r2SCAN run on Mg8Cu2AlZn in P422, #89, +1% strain along [001], no Poisson relaxation finished: lowest optical phonon at the zone centre (negative if imaginary) = 102.6 cm⁻¹
HSE06 run on KSeO2F in P21/m, +1.6% uniaxial strain along [100] finished: lowest optical phonon at the zone centre (negative if imaginary) = 44.07 cm⁻¹
PET-OMat-S (machine-learned potential) run on Ru2CoAl3 in P4/mmm finished: lowest optical phonon at the zone centre (negative if imaginary) = 127.5 cm⁻¹
HSE06+D3(BJ) run on WHfS4 in P-6m2, #187 finished: lowest optical phonon at the zone centre (negative if imaginary) = 26.86 cm⁻¹
PBEsol run on Al3BAs4 in Pmm2, #25 finished: lowest optical phonon at the zone centre (negative if imaginary) = 77.21 cm⁻¹
LDA run on TlSe-type In0.5Ga0.5Te, biaxial ε_∥ = +2%, (110) plane (remark: doubtful) finished: lowest optical phonon at the zone centre (negative if imaginary) = -41.87 cm⁻¹
r2SCAN run on α-quartz SiO2 in P3221, +1% biaxial strain in the (0001) plane finished: lowest optical phonon at the zone centre (negative if imaginary) = 124.2 cm⁻¹, mean lattice thermal conductivity at 300 K = 5.830 W/(m K), lattice thermal conductivity across the c axis at 300 K = 4.698 W/(m K), lattice thermal conductivity along the c axis at 300 K = 8.095 W/(m K), mean lattice thermal conductivity at 300 K with a single isotope of each element = 5.843 W/(m K) [measured: SiO2 (P3221): thermal conductivity = 6.2 W/(m K) (in the basal plane, at room temperature, by beam-offset frequency-domain thermoreflectance, on a single crystal); unstrained SiO2 (quartz, P3121): thermal conductivity = 9 W/(m K), thermal conductivity = 13 W/(m K) (single crystal, along c, approximate value)]
PET-MAD-S 1.6 (machine-learned potential) run on low-pressure magnesium boronitride finished: lowest optical phonon at the zone centre (negative if imaginary) = 56.50 cm⁻¹